GeZrO4 in P-4m2, #115
functional: MACE-MPA-0 (machine-learned potential)
wavenumber of the lowest-lying optical phonon at the Brillouin zone centre (negative if imaginary): -69.00 cm^-1

Pb2GaVO6 in P4/mmm, #123, at a pressure of 8 GPa
functional: GGA-PBEsol
remark: doubtful: the k-mesh, or the interpolation on it, may be too coarse
density of states within about 0.2 eV of the Fermi energy: 0.072 states/eV per atom

SrCaZrTiO6 in I-4, #82
functional: HSE
calculated electronic band gap: 4.56 eV

PbTi2SnO6 in P4/mmm, #123, at a pressure of 4.5 GPa
functional: GGA-PBEsol
remark: doubtful
conduction-band effective mass: 0.63 m_0

ordered Sn0.2Si0.8C in P3m1, #156, (0001) plane strained biaxially by -1.2%
functional: GGA-PBE
lattice parameter a: 3.159 angstrom
unit-cell edge length c: 13.19 angstrom
density ρ: 4.241 g cm⁻³
nearest-neighbor distance averaged over all atoms: 1.907 angstrom
distance from tin to the closest atom in its first coordination shell: 2.056 angstrom
largest Sn–ligand distance in the first coordination shell: 2.206 angstrom

boron nitride (BN) in F-43m, #216
functional: LDA
relative total energy (P63/mmc phase taken as zero): -71.92 meV/atom

Pb4S2SeTe in Pmm2
functional: rev-vdW-DF2
largest Te–ligand distance in the first coordination shell: 3.110 angstrom

RbYOTe in Pmm2, #25, (001) plane strained biaxially by -0.75%
functional: PET-OMat-S+D3(BJ) (machine-learned potential)
energy difference ΔE with respect to the unstrained lattice: 0.567 meV/atom
average in-plane stress (tensile positive): -0.386 GPa

TiTaC2 in C2/m, #12, uniaxially strained by +2.25% along [001]
functional: LDA
density of states within about 0.2 eV of the Fermi energy: 0.299 states/eV per atom

wurtzite Si0.5Ge0.5
functional: LDA
incompressibility: 86 GPa

TiNb2N3 in P4/mmm, #123
functional: WC
remark: doubtful: it includes the strain energy of another functional's geometry
enthalpy of formation: -1.41 eV atom⁻¹

NbMoReWS8 in Pmm2, #25, (010) plane strained biaxially by +2%
functional: r²SCAN+D3(BJ)
lattice parameter a: 3.301 angstrom
cell length b: 11.94 angstrom
unit-cell edge length c: 5.659 angstrom
density ρ: 6.072 g cm⁻³
nearest-neighbor distance averaged over all atoms: 2.415 angstrom
distance from tungsten to the closest atom in its first coordination shell: 2.426 angstrom

GaAl5As6 in Pmm2, +1.5% biaxial strain in the (001) plane
functional: PET-OMat-S+D3(BJ) (machine-learned potential)
average volume per atom: 23.1 A^3/atom

MnFe2Co in P-6m2, #187
functional: GGA-PBE
remark: doubtful
magnetization M: 0.59 μ_B/atom

B1 yttrium bismuthide
functional: GGA-PBE
density of states within about 0.2 eV of the Fermi energy: 0.149 states/eV per atom
Hill-averaged shear modulus GH: 31.15 GPa
aggregate Young's modulus Y (VRH): 78.53 GPa
single-crystal elastic constant C11: 130.5 GPa
single-crystal elastic constant C12: 16.69 GPa
single-crystal elastic constant C44: 20.32 GPa

beta-silicon nitride, (0001) biaxial strain, ε∥ = +3.6%, ε⊥ = 0
functional: GGA-PBEsol
wavenumber of the lowest-lying optical phonon at the Brillouin zone centre (negative if imaginary): 190.4 cm^-1
⟨ε∞⟩: 4.441
experiment: unstrained Si3N4 (P63/m): electronic permittivity 4

InAlO3 in P63/mmc, #194, at a pressure of 6 GPa
functional: LDA
average volume per atom: 10.4 A^3/atom

Li2AgAl in F-43m, #216
functional: rev-vdW-DF2
density of states within about 0.2 eV of the Fermi energy: 0.321 states/eV per atom
Fermi-surface average of vF: 10.07 10⁵ m/s

bcc tantalum metal
functional: GGA-PBE
incompressibility: 197 GPa
experiment: bulk modulus 196.3 GPa

RbInS2 in I-42d, #122, at a pressure of 4.5 GPa
functional: GGA-PBEsol
average volume per atom: 25.4 A^3/atom
experiment: RbInS2 (C2/c) at ambient pressure: volume 29.33 Å³/atom (diffraction)

AgCu2Sn in Fm-3m, #225, (111) plane strained biaxially by +4.5%
functional: r²SCAN+rVV10
remark: doubtful
Fermi-surface average of vF: 11.28 10⁵ m/s

Ga5P2As2Sb in Cm, -1.5% biaxial strain in the (001) plane
functional: GGA-PBEsol
average volume per atom: 22.2 A^3/atom

titanium orthosilicate (TiSiO4) in P-3m1, #164, at a pressure of 6 GPa
functional: r²SCAN
conduction-band effective mass: 1.27 m_0

TaMo3S8 in Imm2, #44
functional: r²SCAN+D3(BJ)
enthalpy of formation: -1.10 eV atom⁻¹

TiWCB in R3m, on the lattice of TiWCN
functional: r²SCAN
density of states within about 0.2 eV of the Fermi energy: 0.329 states/eV per atom
Fermi-surface average of vF: 5.053 10⁵ m/s

NiSb3 in Im-3
functional: GGA-PBEsol
density of states within about 0.4 eV of the Fermi energy: 0.513 states/eV per atom

Mg2GeSiN4 in P21, #4
functional: PBE+D3
remark: doubtful: it includes the strain energy of another functional's geometry
enthalpy of formation: -1.07 eV atom⁻¹

ordered Sn0.5Si0.5O2 in F222, #22, (001) plane strained biaxially by -2%
functional: GGA-PBE
remark: doubtful
mh* (harmonic average over directions): 2.676 m_0

MnCo6Pt in P4/mmm, #123, uniaxially strained by -1% along [110]
functional: GGA-PBEsol
remark: doubtful
magnetization M: 0.66 μ_B/atom

Mn2NiGaAl4 in Pmmm, #47
functional: r²SCAN
density of states within about 0.2 eV of the Fermi energy: 0.362 states/eV per atom
spin polarization P close to the Fermi level: -8.33 %
largest local magnetic moment (spin contribution): 3.012 Bohr magnetons

aluminum oxide (Al2O3) in Cmc21, #36
functional: HSE
calculated electronic band gap: 6.00 eV
experiment: Al2O3 (hR10, R-3c): band gap 8.7 eV (ceramic, >99% purity)

CsRbSnBrI5 in Imm2, #44
functional: PET-OMAD-S (machine-learned potential)
enthalpy of formation: -1.10 eV atom⁻¹